CaLu2CrO6 (R-3) | revPBE | magnetic moment 0.20 μB per atom
AuTlMn3O8 (Cm, No. 8) | DFT (PBE) | magnetic moment 0.65 μB per atom
GeSb2S2Te2 (R3m, No. 160), biaxially strained by +3% in the (0001) plane | r2SCAN+rVV10 | volume 27.7 Å³ per atom
FeNiPBr (P3m1) | MACE-MPA-0 (machine-learned potential) | formation energy -0.19 eV per atom
silicon carbide (P3m1, No. 156), +1.5% biaxial strain in (0001), no Poisson relaxation | DFT (PBE) | lowest optical phonon at the zone centre (negative if imaginary) 164.5 cm⁻¹ | mean electronic relative permittivity 7.166; vs experiment: unstrained SiC (α): electronic permittivity 6.7 (from n squared)
MoSnS2Te2 (P-6m2) | rev-vdW-DF2 | volume 23.6 Å³ per atom
PAsO4 (Pnma), -1% biaxial strain in the (100) plane | rev-vdW-DF2 (remark: doubtful) | hole mass (harmonic mean over directions) 4.215 m_e
Ac2ZnGe (Fm-3m, No. 225), lattice fixed to that of Ac2ZnSn | PET-OMat-S (machine-learned potential) | bulk modulus 32 GPa
SnSi2CGe2 (P3m1, No. 156), at a pressure of 2 GPa | rev-vdW-DF2 | volume 17.9 Å³ per atom
KAg2AsO4 (I-42m, No. 121), +3% uniaxial deformation along [110] | DFT (PBE) | volume 16.2 Å³ per atom; vs experiment: unstrained KAg2AsO4 (I-42m): volume 15.42 Å³/atom (293 K, diffraction)
CuNiSeTe (R3m, No. 160), at a pressure of 8 GPa | PET-MAD-S 1.6 (machine-learned potential) | volume 16.6 Å³ per atom
CuVOTe (P4/nmm), +0.5% biaxial strain in the (001) plane | DFT (PBEsol) | volume 15.3 Å³ per atom
Pb4SSeTe2 (Pm, No. 6) | rSCAN | electron effective mass 0.17 electron masses
barium antimonate (P-31m, No. 162) | DFT-LDA | mean electronic relative permittivity 3.552 | long-wavelength refractive index (mean over directions) 1.885 | birefringence (extraordinary less ordinary index) -0.153
Sc2InAlN4 (Cmmm) | PET-OMat-S (machine-learned potential) | volume 11.2 Å³ per atom
BaCaNb2O6 (P4/mmm, No. 123), lattice fixed to that of SrCaNb2O6 | WC (remark: doubtful) | density of states within about 0.2 eV of the Fermi level 0.238 states/eV per atom